* HgZn2Te3 in I-4m2, no. 119: PET-OMat-S (machine-learned potential) (remark: without LO-TO splitting) top zone-centre optical mode 175 cm⁻¹
* GeSi3 in P3m1, no. 156, (0001) in-plane biaxial strain of -1.6%: GW (G0W0 from PBE) computed minimum direct energy gap 1.556 eV
* CaCSe3 in R-3c: MACE-MPA-0 (machine-learned potential) (remark: doubtful: it relaxed to a cell whose proportions differ from the given one's by over 8%) bulk modulus 26 GPa
* cubic BaF2, 8 GPa: PET-OMAD-S (machine-learned potential) (remark: without LO-TO splitting) top zone-centre optical mode 283 cm⁻¹ [experimental value: BaF2 (fluorite, Fm-3m) at ambient pressure: highest zone-centre phonon 240.9 cm⁻¹ (single crystal, 300 K, Raman spectroscopy)]